Computed values

## ordered Hf₀.₅Zr₂.₅Ti₂Si₃ in #38, (001) in-plane biaxial strain of +1%
PET-OMAD-S (machine-learned potential) results
E(ε) − E(0): 2.481 meV per atom
average in-plane normal stress (+ tensile, − compressive): 2.299 GPa

## Al₂ScN₃ in #186, using the GaAl₂N₃ cell parameters
AM05 results
hole effective mass (harmonic mean over directions): 1.628 m₀

## InSc₅N₆ in #12
DFT (PBEsol) results
a-axis length: 10.54 angstrom
lattice constant b: 3.192 angstrom
unit cell dimension c: 9.018 angstrom
calculated density: 5.131 g/cm^3
average distance from each atom to its closest neighbor: 2.218 angstrom
angle β between the conventional lattice vectors a and c: 115.3 °

## PbCdLi₂ in #225
revPBE results
density of states within about 0.2 eV of the Fermi energy: 0.354 states/eV per atom
mean carrier speed at the Fermi energy: 10.36 10⁵ m/s

## Ga₂NP in #156
DFT (PBEsol) results
atomic volume: 16 Å^3/atom

## TiVO4 in P21/m
PBE+U results
total magnetic moment per atom: 0.2 μ_B/atom

## TlMo₃Te₃ in #176, (101̄0) in-plane biaxial strain of -0.5%
DFT (PBEsol) results
atomic volume: 25 Å^3/atom
expt.: unstrained TlMo3Te3 (P63/m): volume = 25.20 Å³/atom (diffraction)

## Al4P2AsSb in Pmm2, +3% uniaxial strain along [001]
PBE0@PBE results
theoretical bandgap energy: 1.6 eV

## AlGaPAs in Pmc21, at 1 GPa
HSE06@PBE results
theoretical lowest direct bandgap: 2.032 eV

## NiFeB₂ in #38
DFT (LDA) results
density of states within about 0.2 eV of the Fermi energy: 0.518 states/eV per atom
mean carrier speed at the Fermi energy: 2.557 10⁵ m/s
spin polarization P close to the Fermi level: -3.57 %
highest spin magnetic moment among all atomic sites: 0.694 μ_B

## Ta₇ZrC₈ in #10
WC results
density of states within about 0.4 eV of the Fermi energy: 0.317 states/eV per atom

## SiGe5N8 in Pm, -1.5% biaxial strain in the (001) plane
PET-MAD-S 1.6+D3(BJ) (machine-learned potential) results
E(ε) − E(0): 6.561 meV per atom
average in-plane normal stress (+ tensile, − compressive): -5.942 GPa

## Al₂BiScO₆ in #146
MACE-MPA-0 (machine-learned potential) results
lowest zone-center optical phonon frequency (negative if imaginary): 142.4 cm^-1

## HgMnTe2 in P-4m2
PET-OMat-S (machine-learned potential) results
remark: not the ground state; without LO-TO splitting
top zone-centre optical mode: 179 cm^-1

## V₃SbF₁₂ in #229
PBE+U results
highest spin magnetic moment among all atomic sites: 1.900 μ_B

## CuAl2-type NiZr₂, (100) in-plane biaxial strain of +1.5%
CHGNet 0.3.0 (machine-learned potential) results
E(ε) − E(0): 1.197 meV per atom
average in-plane normal stress (+ tensile, − compressive): 0.613 GPa

## TaMo2N3 in P-6m2, +2% uniaxial strain along [0001]
PET-OMat-S (machine-learned potential) results
E(ε) − E(0): 8.251 meV per atom
uniaxial stress σ (positive in tension): 12.61 GPa

## Mg2AsBr in R-3m, -1% biaxial strain in the (10-10) plane
PET-OMAD-S (machine-learned potential) results
E(ε) − E(0): 1.158 meV per atom
average in-plane normal stress (+ tensile, − compressive): -0.810 GPa

## MgCd₂SSe₂ in #119
DFT (r2SCAN) results
conduction-band effective mass: 0.17 m₀

## ordered Sn₀.₆₂₅Ge₀.₃₇₅O in #8
MACE-MPA-0 (machine-learned potential) results
remark: doubtful: it includes the strain energy of another functional's geometry
ΔH_f: -1.3 eV/atom

## Zr₂HfN₃ in #164
DFT (PBE) results
ΔH_f: -1.7 eV/atom

## ordered GaTe₀.₅Se₀.₅ in #187
DFT (PBE) results
theoretical bandgap energy: 0.2 eV
expt.: GaTe0.5Se0.5 (alloy, monoclinic, C2/m): band gap = 1.8 eV (nanostructure, photoluminescence)

## tungsten disulfide in #194, (0001)-plane biaxial strain: +2.4%, cell clamped out of plane
PBE+D3(BJ) results
average distance from each atom to its closest neighbor: 2.425 angstrom
distance from sulfur to the closest atom in its first coordination shell: 2.425 angstrom
maximum first-shell bond length around sulfur: 2.425 angstrom

## Pb₂Cr₄O₉F₂ in #12
PBE+U results
theoretical band gap on the k-point mesh, which may exceed the true gap (0 if below 0.1 eV): 0.00 eV

## CoNiCu in C2, -1.5% biaxial strain in the (010) plane
DFT (PBEsol) results
maximum first-shell bond length around cobalt: 2.543 angstrom
ε_zz (z normal to the (010) plane): 1.262 %

## ordered PbS₀.₄Se₀.₄Te₀.₂ in #119
WC results
remark: doubtful: it includes the strain energy of another functional's geometry
ΔH_f: -0.3 eV/atom

## TaW₄Si₇ in #38, external pressure of 4 GPa
DFT (r2SCAN) results
a-axis length: 9.108 angstrom
lattice constant b: 4.574 angstrom
unit cell dimension c: 7.997 angstrom
calculated density: 11.09 g/cm^3
average distance from each atom to its closest neighbor: 2.597 angstrom
average distance from the Ta site to its 10 nearest neighbors: 2.673 angstrom

## Ni₃Pd₂PtSi₃ in #38
RPBE results
density of states within about 0.2 eV of the Fermi energy: 0.253 states/eV per atom

## NbHf in #221
DFT (PBEsol) results
ΔH_f: 0.1 eV/atom

## Nb₄Ta₂CN₂ in #5, -1% axial strain in the [001] direction
DFT (r2SCAN) results
atomic volume: 14 Å^3/atom

## InAg in #12
PET-OMAD-S (machine-learned potential) results
remark: doubtful: it relaxed to a cell whose proportions differ from the given one's by over 8%
bulk modulus K: 70 GPa

## ZnMg₅ in #10
DFT (PBE) results
remark: doubtful
density of states within about 0.4 eV of the Fermi energy: 0.334 states/eV per atom